We ran GGA-PBEsol on cubic palladium dioxide in Fm-3m and found that its DOS near EF (about ±0.2 eV) is 0.587 states/eV per atom, its average electron speed at the Fermi level is 4.059 10⁵ m/s and its ΔE relative to the rutile structure is 199.5 meV atom⁻¹.

When a two-dimensional structure of TaTeSe is calculated with LDA (remark: doubtful: it includes the strain energy of another functional's geometry), the enthalpy of formation is -0.5 eV per atom.

When monoclinic Ge2BiSb3Te8 in Cm (at a pressure of 4 GPa) is calculated with MACE-MPA-0 (machine-learned potential), the V/N is 28 Å³ per atom.

We ran r²SCAN on MnP-type platinum monogermanide in Pnma (remark: doubtful: it includes the strain energy of another functional's geometry) and found that its enthalpy of formation is -0.5 eV per atom. Measurements on it find a formation enthalpy of -91 kJ/mol, or -0.47 eV per atom (by direct synthesis calorimetry).

We ran GGA-PBE on tetragonal AgCsO in I4/mmm (-1% (001) biaxial strain) and found that its strain perpendicular to the (001) plane is 0.737 %.

When YAl2 in Fd-3m is calculated with r²SCAN, the V/N is 20 Å³ per atom.

When InBAsSb in Pm is calculated with GGA-PBE, the V/N is 23 Å³ per atom.

When ScGaN2 in R-3m (on the lattice of ScInN2) is calculated with GGA-PBE, the nearest-neighbor distance averaged over all atoms is 2.299 Å and the mean distance between the gallium site and the 6 closest atoms is 2.291 Å.

When trigonal Al6N5P in P3m1 (-1% (0001) biaxial strain) is calculated with PET-MAD-S 1.6 (machine-learned potential), the strain energy is 2.387 meV atom⁻¹ and the direction-averaged in-plane stress σip (positive for tension) is -3.311 GPa.

We ran PET-OMAD-S (machine-learned potential) on HfTi3Si8 in Amm2 and found that its min. optical phonon freq. at Γ (imag. as negative) is 154.6 cm⁻¹.

We ran GGA-PBEsol on rhombohedral V2Ti3CN4 in R3m (at a pressure of 12 GPa) and found that its V/N is 9 Å³ per atom.

When YSc2N3 in P-3m1 (-2% uniaxial strain along [0001]) is calculated with r²SCAN (remark: without LO-TO splitting), the highest-frequency Γ mode without LO–TO splitting is 641 cm⁻¹.

When In2GeSiO7 in Cm is calculated with GLLB-SC, the effective mass of electrons is 0.36 m_e.

When CaMn2PAs in P3m1 (at 2 GPa) is calculated with GGA-PBE (remark: doubtful), the DOS near EF (about ±0.2 eV) is 0.364 states/eV per atom.

When orthorhombic SnHfO4 in P21212 is calculated with GGA-PBEsol, the enthalpy of formation is -2.7 eV per atom.

When rhombohedral lithium aluminum disulfide in R-3m is calculated with optB88-vdW, the effective mass of electrons is 0.50 m_e.

When CSi5 in I-4m2 (+2.25% shear strain between [100] and [001]) is calculated with r²SCAN, the theoretical band gap is 0.0 eV.

When triclinic HfNF in P-1 (-1% (001) biaxial strain) is calculated with HSE06@PBE, the theoretical Eg (direct) is 4.379 eV.

We ran LDA on NbWSe2Te2 in P3m1 (+3% biaxial strain in the (0001) plane, other dimensions held) and found that its DOS near EF (about ±0.2 eV) is 0.570 states/eV per atom.

We ran r2SCAN+rVV10 on orthorhombic In3Ag in Immm (remark: doubtful) and found that its average electron speed at the Fermi level is 11.51 10⁵ m/s.

We ran HSE06@PBE on GeSi3O8 in C2 (+4.5% biaxial strain in the (001) plane, other dimensions held) and found that its theoretical Eg (direct) is 6.257 eV.

When As4P3Cl3 in Pc is calculated with PBE+D3(BJ), the orientationally averaged effective hole mass (harmonic average) is 1.632 m_e.

When InAlP2 in P-4m2 is calculated with GFN1-xTB (tight binding), the ΔE vs. R3m order is 0.503 meV atom⁻¹.

When Li3Cu in Pm-3m (on the lattice of Au3Cu) is calculated with r²SCAN, the DOS near EF (about ±0.2 eV) is 0.356 states/eV per atom and the average electron speed at the Fermi level is 6.747 10⁵ m/s.